DD-r2SCANH predicts that ordered Ga<sub>0.8</sub>Al<sub>0.2</sub>P in I-4m2, No. 119 (P = 4.5 GPa) has an onset of strong absorption (10 per μm) of 3.820 eV, a reflectance at 589 nm of 25.88 %, a refractive index at 589 nm of 3.071, an extinction coefficient at 589 nm of 0.000 and an extinction coefficient at 193 nm of 3.108.

r2SCAN+rVV10 gives HfIn<sub>2</sub>Br<sub>5</sub>I in I4mm, No. 107 an onset of strong absorption (10 per μm) of 3.163 eV, a reflectance at 589 nm of 17.75 %, a refractive index at 589 nm of 2.456, an extinction coefficient at 589 nm of 0.000, a refractive index at 193 nm of 1.532 and an extinction coefficient at 193 nm of 1.469.

DFT (PBEsol) gives SnMgS<sub>2</sub> in P4/nmm, No. 129 (remark: doubtful) an onset of strong absorption (10 per μm) of 1.439 eV and an extinction coefficient at 589 nm of 0.977.

SCAN0 predicts that carborundum (SiC) in P3m1, No. 156 (strained +0.75% in shear between [11-20] and [0001]) has an onset of strong absorption (10 per μm) of 6.569 eV, a reflectance at 589 nm of 17.23 %, a refractive index at 589 nm of 2.420, an extinction coefficient at 589 nm of 0.000, a refractive index at 193 nm of 3.224 and an extinction coefficient at 193 nm of 0.118. Experiment gives unstrained SiC (phase not stated) a refractive index of 2.64 (at 632 nm).

hybrid DFT (HSE06) gives InSbP2O8 in C2/m an onset of strong absorption (10 per μm) of 5.514 eV, a reflectance at 589 nm of 6.753 %, a refractive index at 589 nm of 1.702, an extinction coefficient at 589 nm of 0.000, a refractive index at 193 nm of 2.080 and an extinction coefficient at 193 nm of 0.645.

DFT (r2SCAN) predicts that AlGa<sub>2</sub>N<sub>2</sub>P in Imm2, No. 44 (+0.5% biaxial strain parallel to (010)) has an onset of strong absorption (10 per μm) of 3.334 eV, a reflectance at 589 nm of 23.14 %, a refractive index at 589 nm of 2.852, an extinction coefficient at 589 nm of 0.064, a refractive index at 193 nm of 2.673 and an extinction coefficient at 193 nm of 1.862.

DFT (r2SCAN) predicts that zinc-blende magnesium telluride (-4.5% axial strain along [111] at fixed cross-section) has an onset of strong absorption (10 per μm) of 4.179 eV, a reflectance at 589 nm of 17.49 %, a refractive index at 589 nm of 2.438, an extinction coefficient at 589 nm of 0.000, a refractive index at 193 nm of 2.235 and an extinction coefficient at 193 nm of 2.124.

hybrid DFT (HSE06) predicts that NaGaAsH in P63mc (on the lattice of NaGaPH) has an onset of strong absorption (10 per μm) of 3.525 eV, a reflectance at 589 nm of 22.35 %, a refractive index at 589 nm of 2.793, an extinction coefficient at 589 nm of 0.000, a refractive index at 193 nm of 1.883 and an extinction coefficient at 193 nm of 1.920.

DFT (r2SCAN) predicts that barium indium oxide (Ba<sub>2</sub>In<sub>2</sub>O<sub>5</sub>) in C2/m, No. 12 has an onset of strong absorption (10 per μm) of 3.598 eV, a reflectance at 589 nm of 13.23 %, a refractive index at 589 nm of 2.143, an extinction coefficient at 589 nm of 0.001, a refractive index at 193 nm of 2.102 and an extinction coefficient at 193 nm of 0.730.

hybrid DFT (HSE06) predicts that RhNaCs<sub>2</sub>F<sub>6</sub> in Fm-3m, No. 225 has an onset of strong absorption (10 per μm) of 7.435 eV, a reflectance at 589 nm of 4.741 %, a refractive index at 589 nm of 1.557, an extinction coefficient at 589 nm of 0.000, a refractive index at 193 nm of 1.759 and an extinction coefficient at 193 nm of 0.000.

DFT (r2SCAN) predicts that CdAgCsTe<sub>2</sub> in I-4m2, No. 119 has an onset of strong absorption (10 per μm) of 2.785 eV, a reflectance at 589 nm of 24.49 %, a refractive index at 589 nm of 2.950, an extinction coefficient at 589 nm of 0.156, a refractive index at 193 nm of 1.286 and an extinction coefficient at 193 nm of 2.057.

r2SCANh gives CdKRbO<sub>2</sub> in I4mm, No. 107 an onset of strong absorption (10 per μm) of 3.902 eV, a reflectance at 589 nm of 9.176 %, a refractive index at 589 nm of 1.869, an extinction coefficient at 589 nm of 0.000, a refractive index at 193 nm of 1.385 and an extinction coefficient at 193 nm of 1.341.

DFT (PBEsol) predicts that ordered Hf<sub>0.25</sub>Zr<sub>0.75</sub>O<sub>2</sub> in P422, No. 89 has an onset of strong absorption (10 per μm) of 4.506 eV, a reflectance at 589 nm of 16.81 %, a refractive index at 589 nm of 2.390, an extinction coefficient at 589 nm of 0.000, a refractive index at 193 nm of 2.666 and an extinction coefficient at 193 nm of 0.881.

DFT (r2SCAN) gives TiLi<sub>2</sub>Ag<sub>2</sub>S<sub>4</sub> in I-42m, No. 121 ([001] axis strained uniaxially by -1%) an onset of strong absorption (10 per μm) of 2.511 eV, a reflectance at 589 nm of 24.72 %, a refractive index at 589 nm of 2.978, an extinction coefficient at 589 nm of 0.007, a refractive index at 193 nm of 2.009 and an extinction coefficient at 193 nm of 0.926.

DD-RSH-CAM gives α-carbon monoxide an onset of strong absorption (10 per μm) of 12.91 eV, a reflectance at 589 nm of 1.548 %, a refractive index at 589 nm of 1.284, an extinction coefficient at 589 nm of 0.000, a refractive index at 193 nm of 1.316 and an extinction coefficient at 193 nm of 0.000. Measurements on CO (P213) find a refractive index of 1.3 (film, at 632.8 nm, 20 K, laser interferometry).

hybrid DFT (HSE06) gives monoclinic BiSrO<sub>3</sub> (+1.5% biaxial strain parallel to (010)) an onset of strong absorption (10 per μm) of 2.028 eV, a reflectance at 589 nm of 40.02 %, a refractive index at 589 nm of 4.130, an extinction coefficient at 589 nm of 1.108, a refractive index at 193 nm of 2.325 and an extinction coefficient at 193 nm of 0.865.

hybrid DFT (HSE06) predicts that CuAu-ordered copper indium disulfide in P-4m2, No. 115 has an onset of strong absorption (10 per μm) of 2.889 eV, a reflectance at 589 nm of 20.00 %, a refractive index at 589 nm of 2.605, an extinction coefficient at 589 nm of 0.166, a refractive index at 193 nm of 2.422 and an extinction coefficient at 193 nm of 1.413. When CuInS2 (chalcopyrite, I-42d) is measured, the refractive index is 2.6.

rev-vdW-DF2 gives AlAsSiS in P3m1, No. 156 (-0.5% biaxial strain parallel to (0001)) an onset of strong absorption (10 per μm) of 2.466 eV, a reflectance at 589 nm of 32.52 %, a refractive index at 589 nm of 3.640, an extinction coefficient at 589 nm of 0.217, a refractive index at 193 nm of 1.591 and an extinction coefficient at 193 nm of 2.977.

hybrid DFT (HSE06) gives Ga<sub>2</sub>SrP<sub>2</sub> in P6<sub>3</sub>/mmc, No. 194 (in the SrAl<sub>2</sub>P<sub>2</sub> lattice) an onset of strong absorption (10 per μm) of 2.507 eV, a reflectance at 589 nm of 33.38 %, a refractive index at 589 nm of 3.728, an extinction coefficient at 589 nm of 0.176, a refractive index at 193 nm of 1.537 and an extinction coefficient at 193 nm of 2.621.

DFT (PBEsol) predicts that FeSr<sub>2</sub>AsO<sub>6</sub> in I4/m, No. 87 (↑↓↑↓ spin stacking of (110) planes) has an onset of strong absorption (10 per μm) of 1.789 eV, a reflectance at 589 nm of 35.99 %, a refractive index at 589 nm of 3.174, an extinction coefficient at 589 nm of 1.553, a refractive index at 193 nm of 2.120 and an extinction coefficient at 193 nm of 0.220.

DFT (PBEsol) predicts that ordered Sn<sub>0.75</sub>Ge<sub>0.25</sub>O<sub>2</sub> in Immm, No. 71 has an onset of strong absorption (10 per μm) of 3.358 eV, a reflectance at 589 nm of 15.31 %, a refractive index at 589 nm of 2.272, an extinction coefficient at 589 nm of 0.162, a refractive index at 193 nm of 2.377 and an extinction coefficient at 193 nm of 0.781.

r2SCAN+D3(BJ) gives InSbSSe<sub>2</sub> in P3m1, No. 156 ([11-20] axis strained uniaxially by -1%) an onset of strong absorption (10 per μm) of 1.771 eV, a reflectance at 589 nm of 47.91 %, a refractive index at 589 nm of 4.663, an extinction coefficient at 589 nm of 1.933, a refractive index at 193 nm of 1.061 and an extinction coefficient at 193 nm of 1.658.

r2SCAN50 predicts that tungstia (WO<sub>3</sub>) in P6<sub>3</sub>22, No. 182 (in the TeO<sub>3</sub> lattice) has an onset of strong absorption (10 per μm) of 6.176 eV, a reflectance at 589 nm of 15.87 %, a refractive index at 589 nm of 2.324, an extinction coefficient at 589 nm of 0.000, a refractive index at 193 nm of 3.749 and an extinction coefficient at 193 nm of 0.697. When unstrained WO3 (P21/c) is measured, the refractive index is 2.3.

hybrid DFT (HSE06) gives ordered Cd<sub>0.5</sub>Zn<sub>0.5</sub>Te in P-4m2, No. 115 ([110] axis strained uniaxially by +1%) an onset of strong absorption (10 per μm) of 3.014 eV, a reflectance at 589 nm of 24.70 %, a refractive index at 589 nm of 2.970, an extinction coefficient at 589 nm of 0.129, a refractive index at 193 nm of 1.975 and an extinction coefficient at 193 nm of 1.868.